Simulation summary

When MgBa3Si8 (Cmmm) is calculated with DFT-PBEsol, the formation energy is -0.20 eV/atom.
When InGaPBi (R3m) is calculated with PET-OMat-S (machine-learned potential), the atomic volume is 29.8 Å³ per atom.
When FeMgBaH6 (F-43m) is calculated with PET-OMat-S+D3(BJ) (machine-learned potential), the atomic volume is 10.5 Å³ per atom.
When AlInAsSb (P3m1) is calculated with PET-OMat-S (machine-learned potential), the formation energy is -0.21 eV/atom.
We ran DFT-PBEsol on In3As2Sb (P3m1) and found that its atomic volume is 30.1 Å³ per atom.
When AlGaSc2 (Cmmm) is calculated with MACE-MPA-0 (machine-learned potential), the shear modulus (VRH average) is 44.65 GPa, the E_VRH is 111.9 GPa, the νH is 0.253, the vL (polycrystal) is 5.779 km s⁻¹, the polycrystalline transverse sound velocity is 3.322 km s⁻¹ and the θD from elastic constants is 410.6 K.
When TiCuKN2 (P-4m2) (biaxial ε∥ = +1%, (001) plane) is calculated with PBE0, the theoretical lowest direct bandgap is 2.997 eV.
We ran DFT-PBEsol on PbFCl-type BaFI (-1.5% [110] uniaxial strain) (remark: doubtful: it relaxed to a cell whose proportions differ from the given one's by over 8%) and found that its atomic volume is 27.7 Å³ per atom. In experiments on unstrained BaFI (P4/nmm), the volume is 28.74 Å³/atom (diffraction).
We ran r2SCAN+rVV10 on graphite (C) (P63/mmc) (+2% biaxial strain in the (0001) plane) (remark: without LO-TO splitting) and found that its highest Γ-point phonon frequency is 1459 cm^-1. Experiment gives unstrained C (P63/mmc) a highest zone-centre phonon of 1338 cm⁻¹ (polycrystal, UV Raman).
When MnLiF3 (Pccn) is calculated with hybrid DFT (HSE06), the magnetic moment is 1.00 Bohr magnetons per atom.
We ran DFT-PBEsol on MgZn3O4 (R3m) (-3% uniaxial strain along [1-100]) and found that its atomic volume is 11.7 Å³ per atom.
We ran DFT-PBE on SnSi3O8 (Cmmm) (biaxial ε∥ = -1%, (001) plane) and found that its directionally averaged hole effective mass (harmonic mean) is 1.367 m_e, its strain energy per atom is 2.602 meV per atom and its mean biaxial stress (tension positive) is -4.239 GPa.
We ran revPBE on AlZr6SiC4 (P-6m2) and found that its formation energy is -0.86 eV/atom.
We ran DFT-PBE on VHfN2 (Pmmn) (ordered Pmm2 structure with 50% unlike-atom pairs) and found that its atomic volume is 10.2 Å³ per atom.
We ran DFT-PBE on Y2TaSbO8 (Cm) and found that its mean distance between the antimony site and the 6 closest atoms is 1.997 Å.
When a sheet of MoReS3Se (+0.75% uniaxial strain along a shortest lattice vector) is calculated with DFT-PBEsol, the electronic DOS in a window of about ±0.2 eV centered on the Fermi energy is 0.491 states/eV per atom, the strain energy per atom is 0.510 meV per atom and the uniaxial stress (tension positive) is 0.779 N/m.